First-principles data

8H-SiC, biaxial ε<sub>∥</sub> = +1%, (0001) plane; r2SCAN; unit-cell parameter a: 3.109 Å; unit cell dimension c: 20.10 Å; calculated density: 3.166 g/cm³; average nearest-neighbour interatomic distance: 1.890 Å; shortest Si–neighbor distance in the first coordination shell: 1.889 Å; d<sub>max</sub> from Si to its first coordination shell: 1.901 Å [observed: unstrained SiC (8H, P63mc): a = 3.079, c = 20.147 Å; unstrained SiC (phase not stated): density 3.2 g/cm³ (fibre)]
Hf5TiS6 (P-62m); r2SCAN; unit-cell parameter a: 5.853 Å; unit cell dimension c: 6.793 Å; calculated density: 9.333 g/cm³; average nearest-neighbour interatomic distance: 2.571 Å; shortest S–neighbor distance in the first coordination shell: 2.554 Å; d<sub>max</sub> from S to its first coordination shell: 2.611 Å
Ca3AlN3 (P4/mmm), -1% uniaxial strain along [001]; r2SCAN; unit-cell parameter a: 3.557 Å; unit cell dimension c: 8.929 Å; calculated density: 2.782 g/cm³; average nearest-neighbour interatomic distance: 2.084 Å; shortest N–neighbor distance in the first coordination shell: 1.745 Å; d<sub>max</sub> from N to its first coordination shell: 2.515 Å [observed: unstrained Ca3AlN3 (monoclinic, P21/c): density 2.993 g/cm³ (single crystal, calculated from X-ray cell)]
Ba<sub>4</sub>O<sub>3</sub> (P-43m, No. 215), biaxial ε<sub>∥</sub> = +3.6%, (111) plane; HSE06; unit-cell parameter a: 6.128 Å; calculated density: 4.325 g/cm³; average nearest-neighbour interatomic distance: 2.538 Å; d<sub>max</sub> from Ba to its first coordination shell: 2.619 Å; ε<sub>⊥</sub> (normal to the (111) plane): -3.510 %
zinc-blende BeO, under 4 GPa pressure; r2SCAN; unit-cell parameter a: 3.779 Å; calculated density: 3.078 g/cm³; average nearest-neighbour interatomic distance: 1.636 Å; shortest Be–neighbor distance in the first coordination shell: 1.636 Å; d<sub>max</sub> from Be to its first coordination shell: 1.636 Å; ΔV/V<sub>0</sub>: -1.736 % [observed: BeO (alpha, hexagonal, P63mc) at ambient pressure: density 3 g/cm³]
MgRuPdIn (F-43m, No. 216); r2SCAN; unit-cell parameter a: 6.345 Å; calculated density: 9.011 g/cm³; average nearest-neighbour interatomic distance: 2.748 Å
Ag<sub>2</sub>CdSiS<sub>4</sub> (Pmn2<sub>1</sub>, No. 31), biaxial ε<sub>∥</sub> = +1.2%, (010) plane; r2SCAN; unit-cell parameter a: 7.740 Å; b: 6.942 Å; unit cell dimension c: 6.686 Å; calculated density: 4.479 g/cm³; average nearest-neighbour interatomic distance: 2.285 Å; shortest Si–neighbor distance in the first coordination shell: 2.131 Å [observed: Ag2CdSiS4 (Pmn21): a = 7.957 Å (single crystal, 294 K, single-crystal X-ray diffraction, on the paper's own axes)]
monoclinic WO3 (P21/c), -1% uniaxial strain along [100]; r2SCAN; unit-cell parameter a: 7.417 Å; b: 7.540 Å; unit cell dimension c: 10.73 Å; calculated density: 7.105 g/cm³; average nearest-neighbour interatomic distance: 1.786 Å; shortest W–neighbor distance in the first coordination shell: 1.760 Å [observed: WO3 (monoclinic, P21/c): a = 7.297, b = 7.528, c = 7.68 Å (powder, P21/n setting, XRD Rietveld refinement, on the paper's own axes); unstrained WO3 (P21/c): density 7.16 g/cm³]
GaN (P42/mnm); r2SCAN; unit-cell parameter a: 5.468 Å; unit cell dimension c: 3.183 Å; calculated density: 5.845 g/cm³; average nearest-neighbour interatomic distance: 1.916 Å [observed: GaN (zincblende, wurtzite): density 6.1 g/cm³ (300 K)]
Y<sub>2</sub>CrN (R-3m, No. 166); r2SCAN; unit-cell parameter a: 3.449 Å; calculated density: 4.951 g/cm³; average nearest-neighbour interatomic distance: 2.631 Å; shortest Cr–neighbor distance in the first coordination shell: 3.276 Å; d<sub>max</sub> from Cr to its first coordination shell: 3.449 Å
BaTaO<sub>3</sub> (Pm-3m, No. 221); r2SCAN; unit-cell parameter a: 4.096 Å; calculated density: 8.853 g/cm³; average nearest-neighbour interatomic distance: 2.217 Å; mean Ta–neighbor distance (6 nearest neighbors): 2.048 Å
Zr<sub>2</sub>SnPtSe<sub>8</sub> (P3m1, No. 156), biaxial ε<sub>∥</sub> = +1%, (0001) plane; r²SCAN+D3(BJ); unit-cell parameter a: 3.812 Å; unit cell dimension c: 23.74 Å; calculated density: 6.271 g/cm³; average nearest-neighbour interatomic distance: 2.657 Å; shortest Se–neighbor distance in the first coordination shell: 2.532 Å; d<sub>max</sub> from Se to its first coordination shell: 2.710 Å
ordered Hf<sub>0.5</sub>Zr<sub>0.5</sub>O<sub>2</sub> (P-4m2, No. 115), under 5 GPa pressure; r2SCAN; unit-cell parameter a: 3.559 Å; unit cell dimension c: 5.138 Å; calculated density: 8.512 g/cm³; average nearest-neighbour interatomic distance: 2.062 Å; shortest Zr–neighbor distance in the first coordination shell: 2.069 Å; d<sub>max</sub> from Zr to its first coordination shell: 2.069 Å
Mn<sub>3</sub>FeAl<sub>4</sub> (P4/mmm, No. 123), biaxial ε<sub>∥</sub> = -1.5%, (110) plane; PBEsol; unit-cell parameter a: 2.825 Å; unit cell dimension c: 12.01 Å; calculated density: 5.693 g/cm³; average nearest-neighbour interatomic distance: 2.461 Å; shortest Mn–neighbor distance in the first coordination shell: 2.498 Å; d<sub>max</sub> from Mn to its first coordination shell: 3.072 Å
IrCrO<sub>4</sub> (Cmmm, No. 65); r2SCAN; unit-cell parameter a: 6.289 Å; b: 6.324 Å; unit cell dimension c: 3.056 Å; calculated density: 8.421 g/cm³; average nearest-neighbour interatomic distance: 1.927 Å; mean Cr–neighbor distance (6 nearest neighbors): 1.937 Å
In4AlN5 (Imm2); r2SCAN; unit-cell parameter a: 3.427 Å; b: 17.30 Å; unit cell dimension c: 4.862 Å; calculated density: 6.406 g/cm³; average nearest-neighbour interatomic distance: 2.052 Å; shortest Al–neighbor distance in the first coordination shell: 1.894 Å
LiGaF<sub>4</sub> (Cmmm, No. 65); r2SCAN; unit-cell parameter a: 6.286 Å; b: 6.611 Å; unit cell dimension c: 2.989 Å; calculated density: 4.082 g/cm³; average nearest-neighbour interatomic distance: 1.901 Å
Ag<sub>2</sub>In<sub>2</sub>Se<sub>3</sub>S (Pm, No. 6), uniaxially strained by +1% along [010]; r2SCAN; unit-cell parameter a: 5.919 Å; b: 4.348 Å; unit cell dimension c: 8.564 Å; calculated density: 5.383 g/cm³; average nearest-neighbour interatomic distance: 2.511 Å; shortest S–neighbor distance in the first coordination shell: 2.398 Å
LaYCu<sub>2</sub>O<sub>4</sub> (P-3m1, No. 164); HSE06; unit-cell parameter a: 3.679 Å; unit cell dimension c: 11.41 Å; calculated density: 5.199 g/cm³; average nearest-neighbour interatomic distance: 1.955 Å
ZnAlSbTe (R3m), -1% uniaxial strain along [1-100]; r2SCAN; unit-cell parameter a: 4.320 Å; unit cell dimension c: 21.32 Å; calculated density: 4.909 g/cm³; average nearest-neighbour interatomic distance: 2.636 Å; shortest Sb–neighbor distance in the first coordination shell: 2.614 Å; d<sub>max</sub> from Sb to its first coordination shell: 2.652 Å
LiO (P-62m, No. 189); r2SCAN; unit-cell parameter a: 5.303 Å; unit cell dimension c: 3.952 Å; calculated density: 2.374 g/cm³; average nearest-neighbour interatomic distance: 1.765 Å; shortest Li–neighbor distance in the first coordination shell: 1.984 Å; d<sub>max</sub> from Li to its first coordination shell: 2.099 Å [observed: LiO (hexagonal, P63/mmc): density 2.31 g/cm³ (298 K)]
Cu<sub>2</sub>CdSnSe<sub>3</sub>Te (Cm, No. 8); r2SCAN; unit-cell parameter a: 8.431 Å; b: 8.405 Å; unit cell dimension c: 7.182 Å; calculated density: 5.788 g/cm³; average nearest-neighbour interatomic distance: 2.494 Å; conventional unit cell angle β: 125.4 deg
CdHgSTe (Pmm2, No. 25), biaxial ε<sub>∥</sub> = -0.8%, (001) plane; r2SCAN; unit-cell parameter a: 4.401 Å; b: 4.404 Å; unit cell dimension c: 12.40 Å; calculated density: 6.530 g/cm³; average nearest-neighbour interatomic distance: 2.666 Å; shortest Cd–neighbor distance in the first coordination shell: 2.566 Å
Ga<sub>3</sub>AlN<sub>3</sub>As (P3m1, No. 156); r2SCAN; unit-cell parameter a: 3.339 Å; unit cell dimension c: 11.22 Å; calculated density: 5.412 g/cm³; average nearest-neighbour interatomic distance: 2.011 Å; shortest N–neighbor distance in the first coordination shell: 1.948 Å; d<sub>max</sub> from N to its first coordination shell: 2.010 Å